Computed values

| crystal | space group | system | theory | remark | result | measured |
|---|---|---|---|---|---|---|
| gold | - | - | EAM (force field) | - | volume 17.0 Å³/atom | volume = 16.96 Å³/atom (diffraction) |
| Pd-Ir compound PdIr | P-3m1 | SL with (m, n) = (2, 2) | MS2 | - | density of states within about 0.4 eV of the Fermi energy 1.412 states/eV per atom | - |
| LuTlPI | - | sheet, two layers, turned 180°, Tl over I | rev-vdW-DF2 | - | computed direct gap Eg,dir 2.004 eV | - |
| BaSrMnWO6 | F-43m | SL with (m, n) = (1, 1) | HSEsol | - | largest local spin magnetic moment μ_spin 4.502 μ_B | - |
| TiSe2 | - | sheet, two layers, turned 180°, Se over Se | PBE+D3(BJ) | - | ionization potential 5.96 eV | - |
| HfNbC2 | P-6m2 | - | DFT (PBEsol) | - | computed energy gap 0.00 eV | - |
| K2SnGeSb2 | P3m1 | SL with (m, n) = (1, 1) | DFT-LDA | - | bulk modulus B0 28 GPa | - |
| Hf2S2TeSe | P2/m | SL with (m, n) = (2, 2) | r2SCAN+D3(BJ) | - | computed energy gap 0.00 eV | - |
| YTaSiGe | Pc | SL with (m, n) = (2, 2) | r2SCAN meta-GGA | - | volume 18.4 Å³/atom | - |
| GaSe | - | sheet, two layers, parallel, Se over a hollow | PBE+D3(BJ) | - | length of lattice vector a 3.778 Å; mean distance to the closest neighbouring atom 2.468 Å; out-of-plane distance between the outermost atoms 12.79 Å; spacing d between monolayer centers in the bilayer 7.960 Å | - |
| TiSi2C3 | P63mc | - | DFT (PBEsol) | - | hole conductivity effective mass (directional harmonic mean) 0.782 m_e | - |
| Ag2O | Fm-3m | - | MACE-MPA-0 (machine-learned potential) | - | ΔHf 0.03 eV/atom | Ag2O (Pn-3m): formation enthalpy = -30.56 kJ/mol (298 K) |
| aluminum arsenide | - | - | PBE+D3(BJ) | - | bulk modulus B0 73 GPa | bulk modulus = 78.1 GPa |
| sodium bismuth phosphide Na6BiP | P-6m2 | SL with (m, n) = (3, 3) | DFT (PBEsol) | - | computed energy gap 0.00 eV | - |
| hafnium diselenide | - | two-dimensional structure, bilayer, one layer rotated by 180°, Se directly above Hf | PBE+D3(BJ) | doubtful | electron affinity χ 5.07 eV | - |
| InGaSeS | Pm | SL with (m, n) = (1, 1) | PET-OMAD-S (machine-learned potential) | - | Debye temperature from elastic constants 224.9 K | - |
| molybdenum ditelluride | - | two-dimensional structure, bilayer, one layer rotated by 180°, Te directly above Mo | r2SCAN meta-GGA | - | electron affinity χ 3.88 eV | - |
| Si3GeSn2 | Cm | - | MACE-MPA-0 (machine-learned potential) | - | ΔHf 0.09 eV/atom | - |
| Sn2Si3Ge3 | Pm | SL with (m, n) = (1, 1) | rSCAN | doubtful: it includes the strain energy of another functional's geometry | ΔHf 0.10 eV/atom | - |
| W2CrMoN4 | P-3m1 | 1 + 1 superlattice | DFT (PBEsol) | doubtful | density 12.47 g/cc; mean distance to the closest neighbouring atom 2.119 Å; length of lattice vector a 2.823 Å; cell length c 11.03 Å; average distance from Mo to its 6 nearest neighbors 2.210 Å; average distance from Cr to its 6 nearest neighbors 2.078 Å | - |
| PtSSe | - | two-dimensional structure, 2L, parallel orientation, Se eclipsing Se | PBE+D3(BJ) | - | length of lattice vector a 3.644 Å; mean distance to the closest neighbouring atom 2.445 Å; out-of-plane distance between the outermost atoms 7.413 Å; spacing d between monolayer centers in the bilayer 4.867 Å | - |
| B4N2AsP | R3m | SL with (m, n) = (2, 2) | DFT (PBE) | - | ΔHf -0.04 eV/atom | - |
| Hf2GeSiO8 | I-4 | - | MACE-MPA-0 (machine-learned potential) | - | volume 10.3 Å³/atom | - |
| lead bromide | - | two-dimensional structure, 2L, parallel orientation, Br eclipsing Br | r2SCAN meta-GGA | - | ionization potential 7.26 eV | - |
| CrB-type nickel monoboride | - | - | DFT (PBEsol) | - | density of states within about 0.4 eV of the Fermi energy 0.312 states/eV per atom | - |
| tungsten disulfide | - | two-dimensional structure, bilayer, one layer rotated by 180°, S directly above W | rev-vdW-DF2 | - | electron affinity χ 4.05 eV | - |
| hexagonal yttrium oxide | P-3m1 | - | r2SCAN meta-GGA | - | electron effective mass 0.79 m_e | - |
| niobium tungsten aluminum carbide NbWAlC | P63mc | - | DFT (PBEsol) | - | ΔHf -0.33 eV/atom | - |
| chalcopyrite magnesium germanium phosphide | - | - | MACE-MPA-0 (machine-learned potential) | - | volume 22.3 Å³/atom | - |
| niobium disulfide | - | two-dimensional structure, parallel-stacked bilayer, S on top of Nb | DFT (PBE) | - | density of states within about 0.2 eV of the Fermi energy 0.578 states/eV per atom | - |
| SnSSe | - | sheet, two layers, turned 180°, Se over S | r2SCAN+D3(BJ) | - | computed energy gap 0.98 eV | - |
| barium aluminum lead silicide BaAl2PbSi | P3m1 | - | DFT (PBE) | - | volume 28.1 Å³/atom | - |